C18H10Cl2O2S2 (P-1, no. 2), external pressure of 0.5 GPa by HSE06+D3 -> calculated smallest direct gap 2.037 eV; vs lab value: C18H10Cl2O2S2 (P-1) at ambient pressure: optical gap 2.08 eV (295 K, optical spectroscopy)
C4H12F4O2S2Sn2 (P-1) by vdW-DF3-opt1 -> calculated smallest direct gap 4.151 eV